Simulation summary

Q: What does HSE give for K₂HgTe₂(010) surface (C2/m, monoclinic) (7.0 Å thick film)?
A: The theoretical direct gap E_g,dir is 2.671 eV.

Q: What does HSE give for SrHN(001) surface (Cmcm, orthorhombic) (10.8 Å thick film)?
A: The theoretical direct gap E_g,dir is 2.334 eV.

Q: What does HSE give for Ra₂Si(110) surface (Fm3̄m, cubic) (11.4 Å thick film)?
A: The theoretical direct gap E_g,dir is 0.311 eV.

Q: What does HSE give for the (11-20) surface of KZnSb (P63/mmc) (9.0 Å film)?
A: The theoretical direct gap E_g,dir is 1.774 eV.

Task: estimate the r²SCAN result for the (010) surface of Si3CSn2 (Cm) (3.8 Å film).
Answer: theoretical direct gap E_g,dir 1.171 eV

Task: estimate the GGA-PBEsol result for ordered Hf₀.₅Zr₀.₅O₂ (Pc, monoclinic).
Answer: theoretical direct gap E_g,dir 4.146 eV

Task: estimate the r2SCAN+SOC result for the (100) surface of Ca2HfO4 (Pbam) (5.7 Å film).
Answer: theoretical direct gap E_g,dir 2.283 eV

As measured, bulk LaSF (tetragonal, PbFCl type, P4/nmm) has an optical gap of 3.0 eV (diffuse reflectance).
Q: What does HSE give for LaSF(112̄0) surface (P6̄m2, hexagonal) (4.1 Å thick film)?
A: The theoretical direct gap E_g,dir is 2.688 eV.

Experiment gives bulk FeP4 (monoclinic, P21/c) a band gap of 0.32 eV (300 K, thermal gap, twice the resistivity activation energy, resistivity vs temperature).
Q: What does HSE give for high-pressure orthorhombic FeP₄(110) surface (8.9 Å thick film)?
A: The theoretical direct gap E_g,dir is 1.948 eV.

Q: What does HISS+SOC give for La₂ZnPtO₆(112̄0) surface (R3̄, rhombohedral) (5.7 Å thick film)?
A: The theoretical direct gap E_g,dir is 2.839 eV.

Q: What does DFT-LDA give for a nanosheet of Y₂CBr₂ (R3̄m, rhombohedral) (1-layer)?
A: The theoretical direct gap E_g,dir is 0.849 eV.

Task: estimate the rev-vdW-DF2 result for a nanosheet of orthorhombic PdS₂ (1-layer).
Answer: theoretical direct gap E_g,dir 1.669 eV

Experiment gives bulk In2S3 (β, I41/amd) a smallest direct gap of 2.03 eV (300 K, optical).
Task: estimate the HISS result for In₂S₃(010) surface (Fddd, orthorhombic) (10.7 Å thick film).
Answer: theoretical direct gap E_g,dir 2.300 eV

Task: estimate the r2SCAN+D3(BJ) result for ordered Hf₀.₄Zr₀.₂Ti₀.₄S₂ (C2/m, monoclinic).
Answer: theoretical direct gap E_g,dir 0.776 eV

Q: What does HSE give for ordered In₀.₂₅Al₀.₇₅P(010) surface (Cm, monoclinic) (5.9 Å thick film)?
A: The theoretical direct gap E_g,dir is 2.004 eV.

Q: What does HSE03 give for Hf5SSe8Te (Cm)?
A: The theoretical direct gap E_g,dir is 1.356 eV.

Q: What does GW (G0W0 from PBEsol) give for the (110) surface of B2CS (I-42d) (8.8 Å film)?
A: The theoretical direct gap E_g,dir is 2.463 eV.

Q: What does HSE06+D3 give for a sheet of Zr3TiS8 (R-3m) (2 layers)?
A: The theoretical direct gap E_g,dir is 1.435 eV.

Q: What does HSE give for BaAu₂SnS₄(010) surface (I222, orthorhombic) (11.5 Å thick film)?
A: The theoretical direct gap E_g,dir is 2.483 eV.

Task: estimate the HISS+SOC result for AgBiSF₂(100) surface (Cmcm, orthorhombic) (5.7 Å thick film).
Answer: theoretical direct gap E_g,dir 3.747 eV

Q: What does SCAN+rVV10 give for ordered BeSn₀.₅Si₀.₅P₂(100) surface (I4̄, tetragonal) (13.1 Å thick film) (remark: doubtful: the gap is so narrow that the bands may be crossed or inverted)?
A: The theoretical direct gap E_g,dir is 0.287 eV.

Q: What does HSE06+D3(BJ) give for a nanosheet of At₂Br (C2, monoclinic) (2 layers thick)?
A: The theoretical direct gap E_g,dir is 1.666 eV and the harmonic mean of the directional hole effective masses is 0.991 m_0.

Task: estimate the HSE06+D3(BJ) result for HfTeSe₄ (P2/m, monoclinic).
Answer: theoretical direct gap E_g,dir 1.207 eV

Experiment gives bulk LaSeF (P63/mmc) a band gap of 2.81 eV (powder, diffuse reflectance).
Task: estimate the r²SCAN result for the (11-20) surface of LaSeF (P63/mmc) (8.4 Å film).
Answer: theoretical direct gap E_g,dir 2.475 eV

Q: What does GGA-PBEsol give for AuAsTe(010) surface (Cm, monoclinic) (6.0 Å thick film) (remark: doubtful: the gap is so narrow that the bands may be crossed or inverted)?
A: The theoretical direct gap E_g,dir is 0.283 eV.

Experimentally, WS1.4Se0.6 (alloy, P63/mmc) has an optical gap of 1.81 eV (1 layer, micro-photoluminescence peak).
Q: What does HSE06+D3(BJ) give for a nanosheet of ordered WS₁.₄Se₀.₆ (Cm, monoclinic) (1-layer)?
A: The theoretical direct gap E_g,dir is 2.229 eV and the harmonic mean of the directional hole effective masses is 0.374 m_0.

Q: What does optPBE-vdW give for a nanosheet of TiS₂ (P6₃mc, hexagonal) (3 layers thick) (remark: doubtful: the gap is so narrow that the bands may be crossed or inverted)?
A: The theoretical direct gap E_g,dir is 0.410 eV.

Q: What does HSE give for CaAgAsO₄(100) surface (I4̄, tetragonal) (5.6 Å thick film)?
A: The theoretical direct gap E_g,dir is 4.285 eV.

In experiments on bulk LaLuO3 (perovskite, Pnma), the optical gap is 5.6 eV.
Task: estimate the HSE result for LaLuO₃(112̄0) surface (P6₃/mmc, hexagonal) (5.7 Å thick film).
Answer: theoretical direct gap E_g,dir 3.721 eV

Task: estimate the HSE result for β-RbCuC₂(110) surface (9.5 Å thick film).
Answer: theoretical direct gap E_g,dir 3.127 eV

Q: What does DFT-LDA give for GaAlBAs₃ (Imm2, orthorhombic)?
A: The theoretical direct gap E_g,dir is 0.683 eV.

Task: estimate the SOGGA result for CsNa₂F₃ (Immm, orthorhombic).
Answer: theoretical direct gap E_g,dir 5.548 eV